formula & symmetry & case & functional & calculated band gap [eV] & experiment \\
\hline
ScNiBi & F-43m & on the lattice of YNiBi & HSE06 & 0.25 & - \\
anatase TiO2 & I4_1/amd, No. 141 & at 4.5 gigapascals & PBE & 2.10 & TiO2 (anatase, I41/amd) at ambient pressure: band gap = 3.15 eV \\
YGaN2 & P3m1, No. 156 & cell parameters taken from InGaN2 & PBE & 1.26 & - \\
defect chalcopyrite CdAl2Se4 & I-4, No. 82 & - & r²SCAN & 2.70 & band gap = 3.08 eV (13 K, optical energy gap) \\
rock-salt HfC & Fm-3m & +1% biaxial strain in the (110) plane & PBEsol & 0.00 & - \\
CuWAl6 & P4/mmm, No. 123 & - & PBE & 0.00 & - \\
HfNiGe & F-43m, No. 216 & cell parameters taken from TiNiGe & PBEsol0 & 1.55 & - \\
PbSb2O6 & P-31m & +2% biaxial strain in the (0001) plane, other dimensions held & HSE06@PBE & 2.87 & unstrained PbSb2O6 (P-31m): band gap = 3.54 eV (powder, UV-vis diffuse reflectance) \\
InBN2 & P-4m2, No. 115 & +0.5% (001) biaxial strain & GW (G₀W₀@PBEsol) & 1.65 & - \\
InAlP2 & P-4m2, No. 115 & - & PBEsol & 1.50 & Al0.5In0.5P (alloy, F-43m): smallest direct gap = 2.69 eV (film, 5 K) \\
CsNaS & P4/nmm, No. 129 & at 1.5 gigapascals & HSE06@PBE & 3.66 & - \\
zinc-blende ZnSe & F-43m & +2% biaxial strain in the (110) plane & GW (G₀W₀@PBE) & 2.11 & unstrained ZnSe (cubic, F-43m): band gap = 2.8 eV \\
Ga2CS & P63/mmc & - & r²SCAN & 0.00 & - \\
gamma-CuBr & - & at 1 gigapascals & PBE+D3 & 1.02 & CuBr (γ, cubic, F-43m) at ambient pressure: band gap = 3.08 eV (direct, at low temperature) \\
B2 CoAl & Pm-3m, No. 221 & +2.25% strain applied along the [110] axis & r²SCAN & 0.00 & unstrained CoAl (Pm-3m): band gap = 0 eV (metallic, no gap) \\
V2C & P-3m1, No. 164 & - & AM05 & 0.00 & VC0.5 (alloy, orthorhombic, Pbcn): band gap = 0 eV (a metal, no gap) \\
IrCuAl2 & P-6m2 & - & r²SCAN & 0.00 & - \\
tetragonal BaCu2S2 & - & +3% (001) biaxial strain & HSEsol & 0.96 & unstrained BaCu2S2 (α, Pnma): band gap = 2.3 eV \\
antifluorite Rb2S & Fm-3m & at 6 GPa & r²SCAN & 2.81 & - \\
wurtzite AlP & P6_3mc, No. 186 & - & PBE0@PBE & 3.35 & AlP (F-43m): band gap = 2.45 eV (300 K, indirect absorption edge) \\
BNO4 & I-4 & - & LDA & 6.59 & - \\
zinc-blende CdTe & - & +0.5% (001) biaxial strain & PBE+SOC & 0.44 & unstrained CdTe (F-43m): band gap = 1.5 eV (bulk) \\
famatinite Ga3AlAs4 & - & - & HSE06@PBE & 1.59 & Ga0.75Al0.25As (alloy, F-43m): band gap = 1.81 eV (film, 300 K, direct, reflectivity) \\
CuInO2 & R-3m, No. 166 & cell parameters taken from CuRhO2 & vdW-DF-cx & 0.77 & - \\